{"compound": "cubic cesium silver indium chloride", "method": "r²SCANh", "volume [Å³ per atom]": 29.0, "measured": "volume = 28.68 Å³/atom (213 K, diffraction)"}
{"compound": "ThRh3", "space_group": "Pm-3m", "method": "rev-vdW-DF2", "volume [Å³ per atom]": 17.3, "measured": "volume = 17.82 Å³/atom (diffraction)"}
{"compound": "CaC2-type lanthanum dicarbide", "method": "optB88-vdW", "volume [Å³ per atom]": 17.0, "measured": "volume = 16.95 Å³/atom (diffraction)"}
{"compound": "anti-ReO3 copper(I) nitride", "method": "revPBE", "volume [Å³ per atom]": 14.4, "measured": "volume = 13.87 Å³/atom (diffraction)"}
{"compound": "paraelectric RDP", "space_group": "I-42d, #122", "method": "LDA", "volume [Å³ per atom]": 12.2, "measured": "RbH2PO4 (Fdd2): volume = 13.04 Å³/atom (diffraction)"}
{"compound": "BaFeSi4O10", "space_group": "P4/ncc, #130", "method": "r2SCAN", "volume [Å³ per atom]": 14.4, "measured": "volume = 14.19 Å³/atom (diffraction)"}
{"compound": "InPS4", "space_group": "I-4, #82", "method": "revPBE", "volume [Å³ per atom]": 28.1, "measured": "volume = 23.87 Å³/atom (diffraction)"}
{"compound": "intermetallic YAg2", "space_group": "I4/mmm, #139", "method": "revTPSS", "volume [Å³ per atom]": 20.7}
{"compound": "Ag2VI3O11", "space_group": "Pbca, #61", "method": "r²SCAN+D4", "volume [Å³ per atom]": 14.0}
{"compound": "intermetallic ScOs2", "space_group": "P6_3/mmc, #194", "method": "r2SCAN", "volume [Å³ per atom]": 16.5}
{"compound": "chromium(III) bromide (CrBr3)", "space_group": "R-3, #148", "method": "revTPSS", "remark": "it relaxed far from the starting structure", "volume [Å³ per atom]": 34.5, "measured": "volume = 25.74 Å³/atom (diffraction)"}
{"compound": "indium(III) hydroxide (In(OH)3)", "space_group": "R-3, #148", "method": "vdW-DF-cx", "volume [Å³ per atom]": 9.0}